DFT results

## trigonal Hf₅ZrC₃N₃ (P3m1), neutral interstitial H, 36-site supercell
r²SCAN+SOC results
density of states within about 0.4 eV of the Fermi level: 0.206 states/eV per atom

## eulytine (Bi₄Si₃O₁₂), Cr-on-Si substitution, 1/6 substitution
PBE0 results
computed widest gap near the Fermi level: 4.412 eV
computed gap between filled and empty levels: 4.412 eV
net spin moment of the cell: 2 μB
largest spin moment on one atom: 1.848 μB
experiment: undoped Bi4Si3O12 (I-43d): optical gap = 4.35 eV (single crystal, transmission cut-off wavelength)